1. Li2NaTaS4 (space group P-42m): r²SCAN+D3(BJ) volume 30 Å³ per atom
2. MgTiF6 (magnesium fluorotitanate) (space group Fm-3m, No. 225): DFT-PBEsol volume 14 Å³ per atom
3. Ba2CdAl2O6 (space group C2/m): BEEF-vdW volume 16 Å³ per atom
4. ZrTi2GeO8 (space group I-4, No. 82): DFT (r2SCAN) volume 10 Å³ per atom
5. Rb2ThAu2Te4 (space group C2/m, No. 12): MS0 (remark: doubtful: it relaxed to a cell whose proportions differ from the given one's by over 8%) volume 37 Å³ per atom
6. Ti2ZnGa5 (space group Cmmm, No. 65): HISS+SOC volume 15 Å³ per atom
7. A15 Fe (space group Pm-3n): r²SCAN+rVV10 volume 12 Å³ per atom [measured: Fe (Im-3m): volume 11.64 Å³/atom (10 K, diffraction)]
8. ordered Hf0.5Zr0.5NbGe (space group I4mm, No. 107): DFT (r2SCAN) volume 18 Å³ per atom
9. chalcopyrite zinc tin nitride, at 7.5 GPa: ωB97X volume 13 Å³ per atom
10. RuAl2 (space group I4/mmm, No. 139): PET-OMat-S (machine-learned potential) volume 14 Å³ per atom
11. MgSe (space group P42/mnm): DFT (LDA) volume 27 Å³ per atom
12. ZrPbO4 (space group I-4m2): hybrid DFT (HSE06) volume 15 Å³ per atom
13. HfZrAsP (space group P63mc): DFT (r2SCAN) volume 19 Å³ per atom
14. MoPt3 (space group Pmmn): optPBE-vdW volume 16 Å³ per atom
15. PdAuAgSn (space group I-4m2, No. 119): PET-OMat-S (machine-learned potential) (remark: doubtful: it relaxed to a cell whose proportions differ from the given one's by over 8%) volume 18 Å³ per atom
16. Cd2ZnSSe2 (space group Imm2, No. 44): DFT-PBEsol volume 25 Å³ per atom
17. Sc4Au6CuPd (space group I4mm, No. 107): DFT-PBEsol volume 17 Å³ per atom
18. ordered Rb0.5Li0.5O3 (space group C2/m, No. 12): DFT (r2SCAN) volume 14 Å³ per atom
19. InNH2 (space group R3m, No. 160): r²SCAN+D4 volume 13 Å³ per atom
20. CaHfTiPt2 (space group I-4m2, No. 119): PET-OMAD-S (machine-learned potential) volume 21 Å³ per atom
21. LuHfPd2 (space group Pm, No. 6): SOGGA volume 19 Å³ per atom
22. HfTiZnIn (space group P4mm, No. 99): hybrid DFT (HSE06) volume 19 Å³ per atom
23. LuNbAl4 (space group F-43m, No. 216): PBEsol+U volume 17 Å³ per atom
24. Sn3Se2 (space group I4/mmm): BEEF-vdW volume 30 Å³ per atom